Computed values

| Formula | Space group | Case | Functional | Remark | Calculated band-gap energy [eV] | experiment |
|---|---|---|---|---|---|---|
| Na$_{2}$ZnSnS$_{4}$ | Pmn2$_{1}$, no. 31 | - | HSE06 | - | 2.69 | Na2ZnSnS4 (tetragonal, I-4): band gap = 3.1 eV |
| Bi$_{2}$O$_{2}$Se | I4/mmm, no. 139 | - | DD-RSH-CAM with spin-orbit coupling | - | 0.86 | - |
| MgHf$_{2}$O$_{5}$ | Cmcm, no. 63 | - | HSE06 | - | 6.44 | - |
| half-Heusler TiPtSn | F-43m | start: HSE06 | GW (G0W0 from HSE06) | - | 1.19 | - |
| Lu2MgTe4 | Fd-3m | - | HSE06 | - | 1.36 | - |
| Bi2GeS4 | R-3m | - | HSE06 | - | 1.22 | - |
| BiZn$_{2}$VO$_{6}$ | P$\bar{1}$, no. 2 | - | HSE06 | - | 4.04 | band gap = 2.4 eV (powder, diffuse reflectance) |
| Sc$_{4}$HfN$_{4}$ | R$\bar{3}$m, no. 166 | - | r2SCAN+rVV10 | - | 0.00 | - |
| MgHgTeSe | R3m, no. 160 | - | r2SCAN+rVV10 | - | 0.67 | - |
| Bi$_{2}$WO$_{6}$ | Aea2, no. 41 | - | HSE06 | - | 3.32 | - |
| Rb$_{3}$TlO$_{3}$ | P2$_{1}$/c, no. 14 | - | HSE06 | - | 2.84 | - |
| TbCoO3 | Pnma | - | HSE06 | 4f levels left out | 3.13 | - |